Simulation summary

According to PBEsol, the (100) surface of Na3CoO2 in P42/mnm (13.9 Å film) has an electron affinity of 1.84 eV.
According to PBEsol, the rhombohedral NiAgF2 (11-20) surface in R-3m, no. 166 (slab thickness = 8.7 Å) (remark: doubtful) has a density of states within about 0.2 eV of the Fermi level of 0.296 states/eV per atom and a spin polarisation near the Fermi level of -68.26 %.
At the N12 level, tetragonal ZnGa2SnN4 in I-4, no. 82 shows a calculated widest gap near the Fermi level of 0.971 eV and a calculated gap between filled and empty levels of 0.971 eV.
According to r²SCAN, a neutral missing sulfur atom (VS) (site 3 of 7) in rhombohedral Cd3HgZn3S7 in R3m, no. 160 (42-site supercell) has a mean outward shift of the defect site's first shell of neighbours of -0.430 Å and a largest shift of a host atom of 1.159 Å.
According to rVV10, rhombohedral VSe2H in R3m, no. 160 has an electron effective mass of 0.89 m_e.
At the SCAN+rVV10 level, orthorhombic lithium oxide in Pnma, no. 62 shows a calculated widest gap near the Fermi level of 6.738 eV and a calculated gap between filled and empty levels of 6.738 eV. When Li2O (Fm-3m) is measured, the optical gap is 6.6 eV (optical absorption).
According to r²SCAN+rVV10, W substituting for Ru in RuN2 in Pnnm (1 in 8) has a density of states within about 0.4 eV of the Fermi level of 0.343 states/eV per atom.
According to HISS, a strontium atom occupying a calcium lattice site (SrCa) (site 1 of 2) in monoclinic Ca4SmB3O10 in Cm, no. 8 (1-in-8 replacement) has a calculated gap between filled and empty levels of 5.958 eV, a net spin moment of the cell of 10 μB and a largest spin moment on one atom of 4.862 μB.
At the PET-OMAD-S (machine-learned potential) level, a neutral hydrogen interstitial defect (H_i) in trigonal SrAlSi2 in P-3m1, no. 164 (relative to the pure elements, supercell of 32 atoms) shows a formation energy of -0.01 eV.
At the PBEsol level, Cs substituting for K (8-fold site) in K3ZnF6 in I4/m (1 in 9) shows a density of states within about 0.4 eV of the Fermi level of 0.659 states/eV per atom.
According to GW (G0W0@HSE06), triclinic MgZn7S7Te in P1, no. 1 has a calculated widest gap near the Fermi level of 2.710 eV and a calculated gap between filled and empty levels of 2.710 eV.
At the HSE06 level, the rhombohedral Cd4HgSTe4 (11-20) surface in R3m, no. 160 (slab thickness = 6.8 Å) shows a calculated smallest direct gap of 2.036 eV.